Simulation summary

hexagonal YGaO3 (P63cm) / DFT-r2SCAN / average volume per atom: 12.3 Å3/atom
KBa2SnS4Cl (I4/mcm) / DFT-HSE06 / theoretical smallest valence-to-conduction band separation at the same k-point: 3.52 eV
Cs2PdSn6 (P-62m) / DFT (LDA) / volumetric mass density: 5.88 g/cm^3 / total DOS at the Fermi energy: 0.69 per eV per atom
FeN (F-43m) / DFT-HSE06 / largest atomic magnetic moment: 3.59 μ_B / magnetisation μ_0M: 0.00 T
CaHgOCl2 (C2/m) / r²SCAN+rVV10 / heat of formation: -1.86 eV/atom
NaSb5S8 (P-1) / r²SCAN+rVV10 / theoretical energy band gap: 1.46 eV
InMoS2 (P-6m2) / DFT-PBEsol / volumetric mass density: 5.82 g/cm^3 / total DOS at the Fermi energy: 0.40 per eV per atom
Sr4Sb2O (I4mm) / DFT-r2SCAN / heat of formation: -1.82 eV/atom
ZrAu2Zn (P4/mmm) / DFT-r2SCAN / average volume per atom: 17.6 Å3/atom
PbTe (P63/mmc) / r²SCAN+rVV10 / theoretical energy band gap: 0.72 eV; vs lab value: PbTe (rock salt, Fm-3m): band gap 0.31 eV (300 K)
RbSc(SO4)2 (C2/m) / DFT-r2SCAN / electronic dielectric constant: 2.52
Heusler ScPd2Ga / DFT-r2SCAN / magnetic moment per atom: 0.00 μ_B/atom
CaGaN (P4/nmm) / DFT-PBEsol / square-wire resistivity ρ (w = 8 nm, T = 300 K): 21.7 μΩ·cm / ρ_ph(300 K) × density: 58.3 μΩ cm g/cm³
TlPd2S3 (R-3m) / r²SCAN+rVV10 / heat of formation: -0.44 eV/atom
Nb5Ga3 (I4/mcm) / r²SCAN, from the optical spectrum / plasma frequency of the conduction electrons: 2.79 eV
SrSnH6 (R-3m) / DFT-r2SCAN / heat of formation: -0.05 eV/atom
CaBeSi (P4/nmm) / DFT-r2SCAN / heat of formation: -0.35 eV/atom
MgIn2 (P-3m1) / DFT-r2SCAN / volumetric mass density: 5.75 g/cm^3 / signed distance to the hull of all other phases (positive above): 46 meV per atom / cohesive energy E_c: 2.23 eV/atom / total DOS at the Fermi energy: 0.35 per eV per atom
LiLuSn2 (Cmcm) / DFT-r2SCAN / magnetic moment per atom: 0.00 μ_B/atom
HgF (I4/mmm) / DFT-HSE06 / theoretical smallest valence-to-conduction band separation at the same k-point: 3.68 eV
MgIr3Si7 (R-3c) / DFT-r2SCAN / average volume per atom: 14.8 Å3/atom; vs lab value: volume 14.82 Å³/atom (294 K, diffraction)
ilmenite CdTiO3 (R-3) / r²SCAN with independent particles and HSE06's gap / high-frequency dielectric constant ε_∞ in the independent-particle approximation: 4.74 / V_d: 25.2 / spread in the absorption edge across light polarizations: 0.02 eV / photovoltaic efficiency limit for an absorber thickness of 500 nm: 0.0 % / optical absorption coefficient α at 589 nm: 0.00 per μm
Cs2PdCl6 (Fm-3m) / r²SCAN+rVV10 / volumetric mass density: 3.75 g/cm^3 / signed distance to the hull of all other phases (positive above): -77 meV per atom / cohesive energy E_c: 3.07 eV/atom
CuSb5S8 (P-1) / r²SCAN+rVV10 / lowest optic-mode frequency ω_opt,min: 26 cm-1 / top of the phonon spectrum at Γ with the LO–TO correction applied: 343 cm-1